First-principles data

compound & space group & case & method & remark & calculated band gap [eV] & expt. \\
\hline
CaMnBi$_{2}$ & P4/nmm & -1% biaxial strain in the (110) plane & GGA-PBE & - & 0.00 & unstrained CaMnBi2 (P4/nmm): band gap 0 eV (a metal, no gap) \\
SrSnBr$_{4}$ & P4/nmm & at 3 GPa & TASK & - & 3.59 & - \\
sodium oxide & Pn$\bar{3}$m & - & LDA & - & 0.67 & - \\
AlBN$_{2}$ & P$\bar{3}$m1 & - & HSE & - & 3.35 & - \\
tetragonal BaTiO3 & P4mm & +1.5% biaxial strain in the (100) plane, other dimensions held & HSEsol & - & 3.23 & unstrained BaTiO3 (P4mm): band gap 3.05 eV (ceramic, 298 K) \\
Nb$_{6}$PbSn & Pm$\bar{3}$ & - & GGA-PBE & - & 0.00 & - \\
Ga$_{2}$B$_{2}$N$_{3}$P & Pmm2 & at 2 GPa & PBE0 & - & 3.27 & - \\
NbWCN & Pmma & -4.5% biaxial strain in the (001) plane, other dimensions held & r²SCAN & - & 0.00 & - \\
cubic scandium nitride & - & -1.5% biaxial strain in the (001) plane & HSE & - & 0.84 & unstrained ScN (Fm-3m): band gap 0.9 eV \\
Hf$_{3}$ZrNb$_{2}$N$_{6}$ & P$\bar{3}$m1 & - & r²SCAN & - & 0.00 & - \\
2H-WSe2 & P63/mmc & -3.6% uniaxial strain along [0001] & GW (G₀W₀@PBE) & doubtful & 1.16 & unstrained WSe2 (2H, P63/mmc): band gap 1.2 eV \\
Ge$_{2}$Si & Imm2 & at 4 GPa & HSE & - & 1.03 & - \\
Ba2TiPbO6 & I4/m & on the lattice of Ba2ZrPbO6 & HSE & - & 2.22 & - \\
In$_{2}$GaAlN$_{4}$ & Pm & - & GW (G₀W₀@PBEsol) & - & 1.42 & - \\
CaCl2-type CaBr2 & Pnnm & +2.4% biaxial strain in the (100) plane, other dimensions held & B3LYP & - & 6.21 & - \\
wurtzite indium antimonide & - & at 3 GPa & PBE+D3 & - & 0.00 & InSb (F-43m) at ambient pressure: band gap 0.16 eV \\